Computed values

Crystal; Symmetry; Case; Functional; Remark; Calculated band gap Eg [eV]; observed
Lu1 O4 Ta1; Pmn21; same cell size and shape as ScTaO4; LDA; -; 4.46; -
Bi2 Ge1 Se1 Te3; -; two-dimensional crystal; PBE0@PBE; -; 1.02; -
In1 O3 Sc1; P63/mmc; -; GLLB-SC; -; 4.69; -
Pd8In3Sn; P-6m2; at 4 GPa; r2SCAN; -; 0.00; -
Ge1 Si5 W3; Cm; -3% biaxial strain in (010), no Poisson relaxation; PBEsol; -; 0.00; -
Ge5 Si1; Imm2; uniaxial strain ε = -2% along [100]; LDA; -; 0.29; -
Fe3 In1; Pm-3m; same cell size and shape as Pt3In; rSCAN; -; 0.00; -
F4 Mg1 Sr1; Cmc21; -; HSE06@PBE; -; 8.83; -
As5 O12 P3; P1; -; r2SCAN+D3(BJ); -; 3.34; -
Al1 Ga2 In1 O6; R3; -; HSE06@PBE; -; 4.35; -
Ag1 Te2 V1; R-3m; -; SCAN; not the ground state; 0.00; -
In3GaSb4; Cm; -; mBJ; doubtful: so small a gap may close between the k-points; 0.07; -
As1 S1 Sb1 Te2; R3m; -; LDA; -; 0.29; -
ordered Ga0.25Al0.75N; P-43m; at 8 GPa; HSE06; -; 4.68; Ga0.25Al0.75N (alloy, wurtzite, P63mc): band gap = 5.25 eV (film, 300 K, deep-UV photoluminescence)
AlBN2; R3m; -; HSE06@PBE; -; 4.47; -
Nb1 O10 Sb2 Ta1; Pm; ε_biax = +1.2% in the (001) plane; vdW-DF-C09; -; 0.40; -